Simulation summary

When rock salt RuH(110) (8.4 Å thick film) is calculated with r2SCAN+SOC, the density of states within about 0.2 eV of the Fermi level is 0.597 states/eV per atom.

When Ba3Sr3Ir3Al2Ga (Cm) is calculated with PET-OMat-S (machine-learned potential), the transverse speed of sound in a polycrystal is 1.235 km/s and the elastic Debye temperature is 126.3 K.

When Pd4 Si2 Sr1 (P4_2/mnm) is calculated with PET-OMAD-S (machine-learned potential), the volume is 16.6 Å³ per atom.

When ordered Mg0.2Zn0.8S0.6Se0.4 (I-4m2) is calculated with HSE06, the calculated band gap is 3.07 eV.

We ran PET-OMAD-S (machine-learned potential) on a neutral As interstitial in La8AsTe4S3 (R-3m) (32-atom cell, from the pure elements) and found that its defect formation energy is 1.33 eV.

We ran rVV10 on a neutral Cr self-interstitial in Cr1 S4 Se2 W2 (P3m1) (vs. pure elements, 36 atoms/cell) (remark: doubtful) and found that its defect formation energy is 2.02 eV.

We ran HSE06 on As1 La1 Ni1 Rh1 Sn1(100) (P4/nmm) (6.4 Å thick film) (remark: doubtful: the cell's symmetry or starting geometry may have kept it from a lower structure) and found that its work function is 3.91 eV.

We ran PBEsol on Cr2Pd4AgAu (I4/mmm) and found that its net moment is 0.83 μB per atom.

We ran HSE06 on Fr3As (P63/mmc) and found that its density of states within about 0.2 eV of the Fermi level is 0.486 states/eV per atom.

Experimentally, undoped Ba1 Se3 (P-421m) has a band gap of 1.6 eV (powder, optical absorption edge). We ran HSE06 on a S substitutional on Se (4-fold site) in Ba1 Se3 (Cmcm) (4.17% S substitution) and found that its calculated widest gap near the Fermi level is 1.195 eV and its calculated gap between filled and empty levels is 1.195 eV.

When a Se substitutional on P in Al2 Ga1 P1 Sb2 (Cm) (1 out of 6) is calculated with r²SCAN, the lattice constant a is 13.89 Å, the lattice constant b is 4.235 Å, the lattice constant c is 5.908 Å, the mean distance from the doped site to its 4 nearest neighbours is 2.576 Å and the change in volume per atom is 0.966 %.

When an Y substitutional on Th in I2 O1 Th1 (R3m) (1 out of 7) is calculated with r2SCAN+D3(BJ), the lattice constant a is 3.998 Å, the lattice constant c is 24.93 Å, the mean distance from the doped site to its 3 nearest neighbours is 2.336 Å and the change in volume per atom is -0.688 %.

We ran r²SCAN on a neutral Sc-on-Sb antisite in Sc4CoSb (C2/c) (24-atom cell, from the pure elements) and found that its defect formation energy is 3.42 eV.

Measurements on Ga2O3 (R-3c) find a band gap of 5.1 eV (α, corundum). When α-Ga2O3 (R-3c) is calculated with r2SCANh, the calculated widest gap near the Fermi level is 4.456 eV and the calculated gap between filled and empty levels is 4.456 eV.

We ran r2SCAN+SOC on RuPtP (F-43m) and found that its density of states within about 0.2 eV of the Fermi level is 0.331 states/eV per atom and its mean Fermi velocity is 8.641 10⁵ m/s.

We ran r2SCAN+D3(BJ) on Mg1 Te1 (R-3m) and found that its lattice constant a is 4.622 Å and its lattice constant c is 21.32 Å.

We ran HSE06@PBE on WMo2Se6 (Cm) and found that its calculated band gap is 1.34 eV.

We ran HSE06 on the (100) surface of CrPd8 (I4/mmm) (8.2 Å film) (remark: not the ground state) and found that its density of states within about 0.2 eV of the Fermi level is 0.513 states/eV per atom, its spin polarisation near the Fermi level is 46.92 % and its largest spin moment on one atom is 3.621 μB.

We ran SevenNet-0 (machine-learned potential) on a neutral P-site vacancy (site 3 of 4) in ordered AlP0.75As0.25 (Amm2) (vs. pure elements, 32 atoms/cell) and found that its defect formation energy is 3.72 eV.

When Pt8Ga (I4/mmm) is calculated with HSE06 (remark: doubtful: it includes the strain energy of another functional's geometry), the energy of formation is -0.27 eV per atom.

When the (110) surface of Ti8N3O2 (C2/m) (15.1 Å film) is calculated with PBEsol, the work function is 3.59 eV.

When a neutral Ni-site vacancy in Hf1 Ni4 Si2 (P4_2/mnm) (28-atom supercell) is calculated with AM05, the density of states within about 0.4 eV of the Fermi level is 0.750 states/eV per atom.

We ran r2SCAN+D3(BJ) on a neutral Ge-site vacancy in Ge1 Mg1 Rh4 Zn2 (P4/mmm) (vs. pure elements, 32 atoms/cell) and found that its defect formation energy is 4.17 eV.

When ordered CoGe0.2Si0.8(110) (P4/m) (18.1 Å thick film) is calculated with HSE06, the work function is 4.54 eV.